Calculated properties

[HSE06] AgInSn [No. 10]: calculated bandgap = 0.00 eV
[HSE06] WRu₂Zn [No. 225], (110)-oriented surface, 8.6-Å-thick slab: calculated bandgap = 0.00 eV
[HSE06] MnAu3 [P63/mmc], (0001) surface, 11.7 Å film (remark: not the ground state): calculated bandgap = 0.00 eV
[r²SCAN+D3(BJ)] KOsOCl₄ [No. 12], isolated sheet, 1-layer slab: calculated bandgap = 0.00 eV
[HISS] ScCo₆Ge₆ [No. 191], (10-11)-oriented surface, 3.8-Å-thick slab: calculated bandgap = 0.00 eV
[PBEsol] Mg₃HfTi₂N₆ [No. 12]: calculated bandgap = 0.49 eV
[HSE06@PBE] InGaSSe [Cm]: calculated bandgap = 1.89 eV
[HSE06] Cs₅HF₄ [No. 87], (110)-oriented surface, 13.4-Å-thick slab: calculated bandgap = 3.23 eV
[HSE06] ScIn2AlN4 [I-4], (100) surface, 4.8 Å film: calculated bandgap = 1.35 eV
[HSE06] Y2ZrSb3 [I4/mmm], (100) surface, 8.5 Å film: calculated bandgap = 0.00 eV
[HISS] ZrTi₃S₄Se₄ [No. 8]: calculated bandgap = 0.73 eV
[r2SCAN] Ru₂IrCuAl₂ [No. 123], (110)-oriented surface, 8.4-Å-thick slab: calculated bandgap = 0.00 eV
[r2SCAN] ZrNbSb [No. 69]: calculated bandgap = 0.00 eV
[HSE06] Ag₃Sn [No. 139], (100)-oriented surface, 4.2-Å-thick slab: calculated bandgap = 0.00 eV [observed: bulk Ag3Sn (Pmmn): band gap 0 eV (a metal, no gap)]
[LDA] CdO [No. 140]: calculated bandgap = 0.00 eV [observed: CdO (rock-salt, Fm-3m): band gap 0.8 eV (298 K, indirect)]
[HSE12s] Zr₄GaSnC₂ [No. 187], (11-20)-oriented surface, 5.0-Å-thick slab: calculated bandgap = 0.00 eV
[r2SCAN] Na4AgCl5 [R-3m], (11-20) surface, 4.0 Å film: calculated bandgap = 3.58 eV
[r2SCAN] Ca2Pd2TeSeO12 [C2]: calculated bandgap = 2.11 eV
[HSE12] Cd₂ZnSe₃, (110) thin film, thickness ≈ 8 Å, indexed as {21-30} in the underlying hexagonal cell, S substituted for the outermost Se: calculated bandgap = 3.04 eV
[HSEsol] CuAgZnSiSe₂Te₂ [No. 5]: calculated bandgap = 0.93 eV
[HISS+SOC] Ba₂MgAsSb [No. 36], (100)-oriented surface, 4.7-Å-thick slab: calculated bandgap = 1.46 eV
[HSE06] Ag₈Sn [No. 139]: calculated bandgap = 0.00 eV
[r2SCAN] Zr₂PtSi₂ [No. 127], (100)-oriented surface, 6.3-Å-thick slab: calculated bandgap = 0.17 eV
[HSEsol] TaMoS₂Se₂ [No. 10], isolated sheet, 1-layer slab: calculated bandgap = 0.00 eV
[r2SCAN] RuIrCu₃Al₅ [No. 8]: calculated bandgap = 0.00 eV
[rVV10] GeP [No. 166], isolated sheet, 2-layer: calculated bandgap = 0.33 eV [observed: bulk GeP (C2/m): band gap 0.9 eV]
[vdW-DF3-opt2] Ge2SeTe [Cm], (010) surface, 10.1 Å film: calculated bandgap = 0.73 eV
[HSE06] HfZrMn2Rh2Ge2 [P-4m2]: calculated bandgap = 0.93 eV
[HSE06] LaIr₂PdAl₄ [No. 166], (10-10)-oriented surface, 3.7-Å-thick slab: calculated bandgap = 0.00 eV
[HSE06] MgCd2HgTe4 [P3m1], (11-20) surface, 11.5 Å film: calculated bandgap = 1.99 eV
[SCAN+rVV10] SrLaAsS [No. 160], (11-20)-oriented surface, 6.5-Å-thick slab: calculated bandgap = 0.63 eV
[HSE06] Pd₄Au₃In₂ [No. 12]: calculated bandgap = 0.00 eV